GGA-PBE predicts that AlGe2TaO6 in Fm-3m, No. 225 (remark: doubtful) has a reciprocal of the direction-averaged inverse hole effective mass of 0.668 m_0. GGA-PBEsol gives hafnium titanate in Pc, No. 7 (under biaxial strain of -0.5% in the (010) plane) (remark: doubtful) a reciprocal of the direction-averaged inverse hole effective mass of 1.259 m_0. GGA-PBE predicts that Zn7HgS8 in P3m1 has a crystallographic density Dx of 4.530 g/cm^3, an average distance from each atom to its closest neighbor of 2.371 Å, a lattice constant a of 7.787 Å, a cell parameter along the c axis of 6.385 Å and a Hg-site bond length averaged over the 4 nearest neighbours of 2.547 Å. WC predicts that Ni2GeSi in Pmm2, No. 25 (ε_[100] = -1%, uniaxial) has a volume of 12.2 Å³/atom. LDA gives WTaCSi in R3m, No. 160 (+2% biaxial strain parallel to (0001), zero out-of-plane strain) a DOS within ~0.2 eV of EF of 0.743 states/eV per atom and an average Fermi velocity of 4.014 10⁵ m/s. r²SCAN gives Cr6Rb2O13 in C2/m, No. 12 a maximum local spin moment of 2.380 μB. Experiment gives Ge (Fd-3m) a volume of 22.63 Å³/atom (diffraction). GGA-PBE gives germanium a volume of 24.6 Å³/atom. GGA-PBEsol gives AlGa2In2Sb5 in C222_1, No. 20 (remark: doubtful: it relaxed to a cell whose proportions differ from the given one's by over 8%) a ΔE relative to the C2 configuration of 0.355 meV/atom. As measured, CrLiSi2O6 (monoclinic pyroxene, low-temperature, P21/c) has an ordered moment of 2.06 μB (powder, for Cr, neutron diffraction). PBE+U predicts that high-temperature clinopyroxene CrLiSi2O6 has a maximum local spin moment of 2.930 μB. Stillinger-Weber (force field) predicts that wurtzite ZnSe in P63mc (+3% biaxial strain in the (0001) plane) has a strain energy of 15.23 meV/atom and an average in-plane normal stress (+ tensile, − compressive) of 3.673 GPa. When MoSSe (P3m1) is measured, the band gap is 1.96 eV (film, 1 layer, 13 K, scanning tunnelling spectroscopy). PBE+D3(BJ) gives MoSSe in P-6m2 (-2.25% biaxial strain in the (0001) plane) a calculated energy gap of 0.80 eV. GGA-PBE gives TaTiCSi in R3m, No. 160 a volume of 13.6 Å³/atom. PW91 predicts that PbGe in P6_3/mmc, No. 194 has a calculated energy gap of 0.00 eV. rev-vdW-DF2 predicts that NbTaP2 in Pmm2, No. 25 has a DOS within ~0.2 eV of EF of 0.196 states/eV per atom. PET-MAD-S 1.6 (machine-learned potential) predicts that Zn2Ca3SrP4 in Amm2, No. 38 has a lowest ω_opt(Γ) (< 0 if imaginary) of 64.95 cm-1. MEAM (force field) predicts that Al4NiCo3 in R3, No. 146 (ε_[11-20] = -1%, uniaxial) has a strain energy of -5.774 meV/atom and a uniaxial normal stress (compression negative) of 0.570 GPa.